Simulation summary

With LAK, we obtain for CdHg2Zn3Se6 (space group Cm, #8) a computed minimum direct band gap of 0.974 eV.
Calculations on PbBi2Te4 (space group I-4m2, #119) with GFN1-xTB (tight binding) yield a wavenumber of the lowest-lying optical phonon at the Brillouin zone centre (negative if imaginary) of -93.90 1/cm.
With DFT-PBE, we obtain for YAu2P2 (space group I4/mmm) (on the lattice of YNi2P2) a near-Fermi-level density of states (DOS, window half-width ≈ 0.2 eV) of 0.371 states/eV per atom, a direction-averaged ωp of 6.362 eV, a free-carrier plasma energy in the ab plane of 5.596 eV, an intraband plasma frequency ωp (E ∥ c) of 7.669 eV, a direction-averaged ρλ of 9.906 10⁻¹⁶ Ω m² and a ρ0λ within the basal plane of 12.73 10⁻¹⁶ Ω m².
Calculations on Al2O3 (space group R3m, #160) (-2.4% axial strain in the [0001] direction) with PET-MAD-S 1.6+D3(BJ) (machine-learned potential) yield a wavenumber of the lowest-lying optical phonon at the Brillouin zone centre (negative if imaginary) of 242.0 1/cm.
With DFT-PBE, we obtain for orthorhombic perovskite LaInO3 (-1.5% axial strain in the [010] direction) a computed energy gap of 2.8 eV.
Calculations on H2ZnSiO4 (space group Pm, #6) with MACE-MPA-0 (machine-learned potential) yield a GH of 78.62 GPa, a VRH-averaged elastic modulus E of 189.7 GPa, a Poisson's ratio from the Hill-averaged bulk and shear moduli of 0.206, a vL (polycrystal) of 7.078 km/s, an aggregate shear-wave velocity VS of 4.306 km/s and a ΘD (elastic) of 713.9 K.
Calculations on trigonal Ge2Sb2Te5 ((0001) plane strained biaxially by -0.8%) with HSE06@PBE yield a computed minimum direct band gap of 0.660 eV. Measurements on unstrained Ge2Sb2Te5 (hexagonal, P-3m1) find an optical gap of 0.5 eV.
Calculations on Zr6FeTe2 (space group P-62m, #189) with SevenNet-0 (machine-learned potential) yield a formation energy from the elements of -0.5 eV per atom.
Calculations on NbZrO4 (space group Pc, #7) with DFT-PBE yield a Nb-site bond length averaged over the 7 nearest neighbours of 2.118 Å.
Calculations on WTiCSi (space group R3m) with PBE+rVV10L yield a near-Fermi-level density of states (DOS, window half-width ≈ 0.2 eV) of 0.744 states/eV per atom and an average vF of 3.823 10⁵ m/s.
Calculations on TiGeSi2O8 (space group P3m1) with DFT (LDA) yield a mean atomic volume of 19 Å³/atom.
With RPBE, we obtain for TaAs2 (space group P6222, #180) a near-Fermi-level density of states (DOS, window half-width ≈ 0.2 eV) of 0.574 states/eV per atom.
Calculations on SrInNiO4 (space group Pnma, #62) with PBE+U yield a unit cell dimension a of 6.473 Å, a b-axis lattice constant of 5.780 Å and a unit-cell edge length c of 12.25 Å.
With SCAN, we obtain for a free-standing 2D crystal of Hf2SSe3 (strained +1.5% along both in-plane axes) a VBM depth below vacuum of 6.2 eV.
With DFT-PBEsol, we obtain for SnWO5 (space group Pm, #6) ((001) plane strained biaxially by -0.75%) (remark: doubtful) an electron effective mass m* of 0.48 m₀.
With DFT-PBE, we obtain for ZnGeSi2P4 (space group I-4, #82) a mean atomic volume of 20 Å³/atom.
Calculations on 24R-SiC (+1.5% axial strain in the [11-20] direction) with PET-OMat-S (machine-learned potential) yield a mean atomic volume of 11 Å³/atom. As measured, unstrained SiC (24-layer polytype, R3m) has a volume of 10.37 Å³/atom (diffraction).
With MACE-MPA-0 (machine-learned potential), we obtain for WMoCo6 (space group P-6m2) a mean atomic volume of 12 Å³/atom.
With r2SCAN+rVV10, we obtain for osarsite (OsAsS) a mean atomic volume of 16 Å³/atom.
Calculations on WMo3S2Te6 (space group Imm2, #44) (-2.25% axial strain in the [100] direction) with DFT (LDA) yield a computed minimum direct band gap of 0.540 eV.
With WC, we obtain for Ca5Zn2O7 (space group C2/m, #12) (remark: doubtful: it includes the strain energy of another functional's geometry) a formation energy from the elements of -2.8 eV per atom.
With PET-OMat-S (machine-learned potential), we obtain for CoCuAl5 (space group Cm, #8) a mean atomic volume of 14 Å³/atom.
Calculations on BiScAl2O6 (space group R3) with HSEsol yield a computed minimum direct band gap of 4.128 eV.
With DFT-PBEsol, we obtain for W3Mo2N5 (space group P-6m2, #187) (-0.8% axial strain in the [11-20] direction) a mean atomic volume of 10 Å³/atom.
With GFN1-xTB (tight binding), we obtain for Pb3MgSe4 (space group R-3m, #166) a C44 of 50.15 GPa, a Poisson's ratio from the Hill-averaged bulk and shear moduli of 0.330, a vL (polycrystal) of 3.877 km/s, an aggregate shear-wave velocity VS of 1.955 km/s and a ΘD (elastic) of 224.7 K.
Calculations on W6ZnSiSe6 (space group P-6, #174) (at 9 GPa) with DFT-r2SCAN yield a near-Fermi-level density of states (DOS, window half-width ≈ 0.4 eV) of 0.269 states/eV per atom.
With PET-MAD-S 1.6 (machine-learned potential), we obtain for Hg2PbP2 (space group P-4m2) a formation energy from the elements of 0.3 eV per atom.
Calculations on ZrIn3 (space group Pm-3m, #221) with PET-MAD-S 1.6 (machine-learned potential) yield a mean atomic volume of 22 Å³/atom.
Calculations on InAl5N5Sb (space group P3m1, #156) with DFT-PBEsol yield a mean atomic volume of 13 Å³/atom.
With SCAN, we obtain for MgAl2SnO6 (space group R32, #155) (at 4 GPa) an electron effective mass m* of 0.37 m₀.
Calculations on In4Se3S (space group P3m1) with PBE+D3(BJ) yield a wavenumber of the lowest-lying optical phonon at the Brillouin zone centre (negative if imaginary) of 18.11 1/cm.
With r2SCAN+rVV10, we obtain for NdMnO3 (space group Pm-3m) (remark: not the ground state; doubtful: it includes the strain energy of another functional's geometry) a formation energy from the elements of -3.0 eV per atom.